With r2SCAN meta-GGA, we obtain for Cs2ZrCl6 (cesium zirconium chloride) (space group P-3m1) (ε_[1-100] = +0.5%, uniaxial) a lowest Γ-point phonon frequency excluding acoustic modes (imaginary reported as negative) of 43.32 cm^-1.
With rev-vdW-DF2, we obtain for ordered Ge0.5Si0.5C (space group P-6m2) (ε_[11-20] = -0.5%, uniaxial) (remark: without LO-TO splitting) a maximum zone-center phonon frequency (no LO-TO splitting) of 920 cm^-1.
With PET-OMat-S (machine-learned potential), we obtain for Rh2B (space group Pnnm) a bulk elastic modulus of 224 GPa.
With WC, we obtain for AuRhCuZn (space group F-43m) a calculated band gap of 0.00 eV.
With r2SCAN meta-GGA, we obtain for TiMoN2 (space group I41/amd) (keeping the TiNbN2 lattice) an average distance from each atom to its closest neighbor of 2.132 Å and an avg. NN distance at the Mo site (6 neighbors) of 2.178 Å.
Calculations on BiCuSeO (space group P4/nmm) (+0.75% biaxial strain in the (001) plane) with HSE06 hybrid DFT yield a calculated band gap of 1.16 eV. In the lab, unstrained BiCuSeO (tetragonal ZrCuSiAs type, P4/nmm) shows a band gap of 0.8 eV (powder, 300 K, UV-Vis diffuse reflectance).
Calculations on Ag2CdPbS2Se2 (space group Fmm2) with HSE06 hybrid DFT yield an atomic volume of 27.2 Å^3/atom.
With HSE06 hybrid DFT, we obtain for VPt2 (space group Cmcm) a calculated band gap of 0.00 eV.
Calculations on CoPtNi2 (space group P4/mmm) with r2SCAN meta-GGA yield a D_calc of 12.84 g/cm³, an average distance from each atom to its closest neighbor of 2.562 Å, a unit-cell edge length a of 3.623 Å, a length of lattice vector c of 3.659 Å and an avg. NN distance at the Co site (12 neighbors) of 2.571 Å.
With SevenNet-l3i5 (machine-learned potential), we obtain for NiPdAu2Sn8 (space group I4/mmm) an atomic volume of 24.3 Å^3/atom.
With SCAN, we obtain for Ni3Rh (space group Pm-3m) a calculated band gap of 0.00 eV.
Calculations on ordered RbGaSi0.5Ge0.5 (space group P-6m2) with DFT-LDA yield a lowest Γ-point phonon frequency excluding acoustic modes (imaginary reported as negative) of 43.77 cm^-1.